Formula	Space group	experiment	Functional	Result
Mg7Si4O14(OH)2	C2	-	r²SCAN+D3	a 10.145 Å; length of lattice vector b 11.552 Å; cell length c 5.648 Å; beta 126.41 degrees
beta-FeB	Pnma	volume = 8.23 Å³/atom (300 K, diffraction)	r²SCAN0	average volume per atom 9 Å³/atom